DFT results

formula	space group	case	theory	remark	result	experimental value
β-ferrous sulfate	-	-	B3LYP	-	net spin moment 0.67 μB/atom	-
Ga5AlP6	C222	+2.4% biaxial strain in the (001) plane, other dimensions held	PBEsol+D3(BJ)	-	hole effective mass (harmonic mean over directions) 0.226 mₑ; E_strained − E_unstrained 13.94 meV/atom; average of the two in-plane principal stresses (tension taken as positive) 4.476 GPa	-
B4N3P	No. 187	-	r²SCAN+D3(BJ)	-	atomic volume 10.7 Å³ per atom	-
corundum-type In2O3	R-3c	+3% shear strain between [1-100] and [0001]	r²SCAN+D3(BJ)	-	calculated band gap 1.82 eV	unstrained In2O3 (corundum type, R-3c): band gap = 3.0 eV (approximate)
Sc2BiFeO6	No. 8	(001) in-plane biaxial strain of -2%	DFT (PBEsol)	-	lattice parameter a 8.241 Å; cell parameter along the b axis 5.881 Å; c-axis lattice parameter 6.829 Å; crystallographic density Dx 4.523 g/cm3; ⟨dNN⟩ 1.927 Å; minimum first-shell distance around Sc 1.939 Å	-
θ-alumina	-	+1% uniaxial deformation along [010]	rigid-ion Morse (force field)	-	atomic volume 9.0 Å³ per atom	unstrained Al2O3 (C2/m): volume = 9.37 Å³/atom (diffraction)
AgAlOSe	No. 25	under 2 GPa pressure	revPBE+D3(BJ)	doubtful	average DOS within approximately ±0.2 eV of the Fermi level 0.317 states/eV per atom	-
Ga2TeSe	P4/mmm	-	r2SCAN meta-GGA	-	calculated band gap 0.00 eV	GaTe0.5Se0.5 (alloy, monoclinic, C2/m): band gap = 1.8 eV (nanostructure, photoluminescence)
titanium orthosilicate (TiSiO4)	No. 65	(001) in-plane biaxial strain of +0.8%	SevenNet-0 (machine-learned potential)	-	E_strained − E_unstrained 1.400 meV/atom; average of the two in-plane principal stresses (tension taken as positive) 2.974 GPa	-
AlTaO4	I41md	-	PBE0@PBE	-	calculated smallest valence-to-conduction band gap at the same k-point 5.277 eV	-
CsCl-type CuZr	-	-	rSCAN	-	net spin moment 0.00 μB/atom	-
CdZnSSe	P3m1	on the lattice of HgZnSSe	DFT (PBEsol)	-	lowest zone-center optical phonon frequency (negative if imaginary) 46.57 cm-1	-
AlB3P4	No. 44	-	r2SCAN meta-GGA	doubtful: it includes the strain energy of another functional's geometry	formation enthalpy 0.14 eV per atom	-
BST50 (BaSrTi2O6)	No. 160	(0001) in-plane biaxial strain of -1.6%	optB88-vdW	doubtful	hole effective mass (harmonic mean over directions) 1.223 mₑ	-
InBiSeTe2	No. 160	-	rVV10	-	atomic volume 32.5 Å³ per atom	-
lithium metaphosphate (LiPO3)	No. 160	-	PBE+D3(BJ)	-	lowest zone-center optical phonon frequency (negative if imaginary) -68.00 cm-1; direction-averaged optical dielectric constant 2.216; mean long-wavelength refractive index 1.489; refractive index difference ne − no -0.118	-